Simulation summary

SnCuAg$_2$ (Pmmm) was studied in GGA-PBEsol, where its density of electronic states g(E) within roughly 0.2 eV on either side of the Fermi level equals 0.296 states/eV per atom, its ⟨v$_F$⟩ equals 11.23 10⁵ m/s, its G$_H$ equals 29.24 GPa, its Young's modulus (Voigt–Reuss–Hill average) equals 80.49 GPa, its directionally averaged bare plasma frequency equals 8.096 eV and its mean ρ$_0$ × λ over crystal directions equals 8.882 10⁻¹⁶ Ω m². Within MN15-L, InGaNSb (R3m) is found to have a density of electronic states g(E) within roughly 0.2 eV on either side of the Fermi level of 0.353 states/eV per atom. Within WC, D022 Pd$_3$Nb (I4/mmm) (biaxially strained by -1.5% in the (110) plane) is found to have a density of electronic states g(E) within roughly 0.2 eV on either side of the Fermi level of 0.474 states/eV per atom and a ⟨v$_F$⟩ of 4.520 10⁵ m/s. Within AM05, SnAlLi (F-43m) (constrained to the LiAlGe lattice) is found to have a density of electronic states g(E) within roughly 0.2 eV on either side of the Fermi level of 0.044 states/eV per atom, a G$_H$ of 40.69 GPa, a Young's modulus (Voigt–Reuss–Hill average) of 107.9 GPa, a c$_{11}$ of 141.3 GPa, a c$_{12}$ of 84.72 GPa and a c$_{44}$ of 51.93 GPa. Within BLYP, L10 CoPt (P4/mmm) (-2.4% uniaxial strain along [110]) is found to have a density of electronic states g(E) within roughly 0.2 eV on either side of the Fermi level of 1.133 states/eV per atom, a ⟨v$_F$⟩ of 3.812 10⁵ m/s, a DOS spin polarization near E$_F$ of -65.99 % and a maximum spin magnetic moment on a single atom of 1.954 Bohr magnetons. When CoPt (P4/mmm) is measured, the ordered moment is 1.7 μB (for Co, on a powder). TiNiAs (P63/mmc) was studied in AM05, where its density of electronic states g(E) within roughly 0.2 eV on either side of the Fermi level equals 0.817 states/eV per atom. CaMn2Si2N (I4/mmm) was studied in MS2 (remark: not the ground state), where its density of electronic states g(E) within roughly 0.2 eV on either side of the Fermi level equals 0.651 states/eV per atom, its DOS spin polarization near E$_F$ equals -28.76 % and its maximum spin magnetic moment on a single atom equals 2.348 Bohr magnetons. indium monotelluride (Fm-3m) (biaxially strained by -2.4% in the (111) plane) was studied in HSE (remark: doubtful: the k-mesh, or the interpolation on it, may be too coarse), where its density of electronic states g(E) within roughly 0.2 eV on either side of the Fermi level equals 0.434 states/eV per atom, its ⟨v$_F$⟩ equals 10.17 10⁵ m/s and its avg. in-plane stress (+ = tension) equals -1.194 GPa.